[PBE+D3(BJ)] gray selenium (remark: doubtful: it relaxed to a cell whose proportions differ from the given one's by over 8%): computed max. energy gap near E_F = 0.418 eV, computed E_LUMO − E_HOMO = 0.418 eV; vs lab value: band gap 1.8 eV (grey (trigonal))
[optB88-vdW] rhombohedral ScIn3O6 in R3, Ca on the Sc site (CaSc), 1 out of 4: computed max. energy gap near E_F = 2.304 eV, computed E_LUMO − E_HOMO = 0.000 eV
[LAK] O3-NaRhO2 in R-3m, under -3% of biaxial strain in the (0001) plane: computed max. energy gap near E_F = 2.078 eV, computed E_LUMO − E_HOMO = 2.078 eV; vs lab value: unstrained NaRhO2 (R-3m): band gap 1.8 eV (298 K, UV-vis diffuse reflectance)
[PBEsol] Ba3Mn2O8 in R-3m, Fe substituting for Mn, 1 in 4: computed max. energy gap near E_F = 0.523 eV, computed E_LUMO − E_HOMO = 0.000 eV
[LDA] tetragonal KLi2PS4 in I-42m, neutral Li-on-P antisite (LiP), 32-atom supercell: computed max. energy gap near E_F = 1.554 eV, computed E_LUMO − E_HOMO = 1.554 eV
[HSE06] HfZr2TiO8 in I-4, neutral Hf-on-Zr antisite (4-fold site), 24-atom cell: computed max. energy gap near E_F = 5.066 eV, computed E_LUMO − E_HOMO = 5.066 eV
[PBEsol] HfTiO4 in C2/m, neutral O vacancy (site 2 of 4), 36-atom cell: computed max. energy gap near E_F = 2.757 eV, computed E_LUMO − E_HOMO = 0.621 eV; vs lab value: HfTiO4 (orthorhombic, Pbcn): optical gap 3.42 eV (film, annealed, indirect allowed transition, XPS Hf:Ti 0.38:0.62, optical absorption)
[HSE06] MoTe2, As substituting for Te in a sheet, 12.5% As (remark: doubtful): computed max. energy gap near E_F = 0.588 eV, total magnetization of the cell = 1 μ_B
[PBE] LiAlO2 in P41212, neutral O interstitial, 32-atom cell: computed max. energy gap near E_F = 3.975 eV, computed E_LUMO − E_HOMO = 3.975 eV
[HSE06@PBE] rhombohedral ordered Si0.5Ge0.5 in R3m, neutral Ge-on-Si antisite (GeSi) (next to 1 Ge and 3 Si), +0.5% biaxial strain in the (0001) plane (cubic {111}), 32-atom supercell: computed max. energy gap near E_F = 0.976 eV, computed E_LUMO − E_HOMO = 0.976 eV; vs lab value: Si0.5Ge0.5 (alloy, amorphous): optical gap 1.45 eV (film, hydrogenated a-Si,Ge:H, about 50 at.% Ge, glow discharge, Tauc plot)
[PBEsol] orthorhombic InBr (indium(I) bromide) in Cmcm, Zn on the In site (ZnIn), 1 out of 12: computed max. energy gap near E_F = 0.217 eV, computed E_LUMO − E_HOMO = 0.000 eV; vs lab value: undoped InBr (Cmcm): band gap 2.13 eV (single crystal, 2 K, wavelength-modulated absorption)
[PBE0@PBE] NaGaO2 in R-3m: computed max. energy gap near E_F = 5.653 eV, computed E_LUMO − E_HOMO = 5.653 eV